Simulation summary

TaNbCN (Pmm2) was studied in PET-OMat-S (machine-learned potential), where its volume equals 11.3 Å^3/atom.

Within r²SCAN, stannite ZnCu2GeS4 is found to have a volume of 18.5 Å^3/atom.

chalcopyrite GaCuTe2 was studied in r²SCAN, where its volume equals 27.3 Å^3/atom.

Within BEEF-vdW, 1T-NbSe2 is found to have a volume of 23.2 Å^3/atom. Experimentally, NbSe2 (P-6m2) has a volume of 22.24 Å³/atom (diffraction).

BaAgGa3 (I4mm) was studied in optB88-vdW, where its volume equals 24.0 Å^3/atom.

ordered Mg0.2Cd0.8Se (I-4, #82) was studied in r²SCAN, where its volume equals 28.3 Å^3/atom.

Within r²SCAN, Ag2Ba2SeTeCl2 (P4mm, #99) is found to have a volume of 28.1 Å^3/atom.

KAgO2 (C2/c) was studied in HISS+SOC, where its volume equals 19.7 Å^3/atom.

Ga4ZnSr (P6/mmm, #191) was studied in PET-OMAD-S (machine-learned potential), where its volume equals 20.0 Å^3/atom.

Within LDA, Cu3Au-type Ir3Ti (at p = 20 GPa) is found to have a volume of 13.2 Å^3/atom. Experimentally, Ir3Ti (Pm-3m) at ambient pressure has a volume of 14.21 Å³/atom (diffraction).

Within LDA, YCuGa2Al4 (P4/mmm) is found to have a volume of 17.1 Å^3/atom.

Within LDA, CdNiCoMn (F-43m, #216) is found to have a volume of 12.4 Å^3/atom.

AlRu2Si2 (P-3m1, #164) was studied in rMS-RPBEl, where its volume equals 14.4 Å^3/atom.

zircon-type VYO4 (+1% uniaxial strain parallel to [001]) was studied in PET-OMAD-S (machine-learned potential), where its volume equals 13.2 Å^3/atom. In experiments on unstrained VYO4 (I41/amd), the volume is 13.28 Å³/atom (diffraction).

ordered Ga0.4Al0.6N (R3m, #160) (at p = 2 GPa) was studied in PET-OMAD-S (machine-learned potential), where its volume equals 10.7 Å^3/atom.

Cs2NaIrO6 (Fm-3m) was studied in GGA-PBEsol, where its volume equals 15.9 Å^3/atom.

LiZnPO4 (I-4) was studied in optB88-vdW+U, where its volume equals 11.6 Å^3/atom. When LiZnPO4 (Cc) is measured, the volume is 11.97 Å³/atom (diffraction).

Within PET-MAD-S 1.6 (machine-learned potential), Na3BrI2 (I4/mmm, #139) is found to have a volume of 31.0 Å^3/atom.

Within r2SCAN+D3(BJ), Ca2H3Br (P-3m1, #164) is found to have a volume of 14.7 Å^3/atom.

AlAgSe2 (R-3m, #166) was studied in r²SCAN, where its volume equals 23.2 Å^3/atom. Experiment gives AlAgSe2 (I-42d) a volume of 23.83 Å³/atom (diffraction).

CoMo (P4/mmm, #123) (-1% isotropic strain within the (001) plane) was studied in TPSS, where its volume equals 12.6 Å^3/atom.

PtSn3S6Se2 (P3m1, #156) (-2.4% uniaxial strain parallel to [11-20]) was studied in rVV10, where its volume equals 23.3 Å^3/atom.

Within SevenNet-0 (machine-learned potential), ordered HgBe2S1.5Se1.5 (P3m1, #156) is found to have a volume of 19.9 Å^3/atom.

Within GFN1-xTB (tight binding), GaAl4P4As (R3m) is found to have a volume of 21.6 Å^3/atom.

Within GGA-PBEsol, Ga2AgLiS4 (I-42m, #121) is found to have a volume of 20.2 Å^3/atom.

ordered Cd0.5Hg0.25Zn0.25S (R3m, #160) was studied in r²SCAN, where its volume equals 24.0 Å^3/atom.

Within PET-OMat-S (machine-learned potential), BiTaNa2O6 (R3, #146) is found to have a volume of 12.9 Å^3/atom.

Within r²SCAN, SnGe4Si (Imm2, #44) (at p = 4.5 GPa) is found to have a volume of 22.9 Å^3/atom.

Within r2SCAN+D3(BJ), Sn2ZrS3Se3 (P3m1, #156) (+0.75% uniaxial strain parallel to [11-20]) is found to have a volume of 24.5 Å^3/atom.

Within HSE, PbHgS2 (P-4m2, #115) is found to have a volume of 30.6 Å^3/atom.

Within HSE, θ-TaN (P-6m2, #187) (-1.5% isotropic strain within the (10-10) plane) is found to have a volume of 10.4 Å^3/atom. Experimentally, unstrained TaN (P-6m2) has a volume of 10.78 Å³/atom (diffraction).

Al2Cu2WCr (P4mm, #99) was studied in BEEF-vdW, where its volume equals 13.6 Å^3/atom.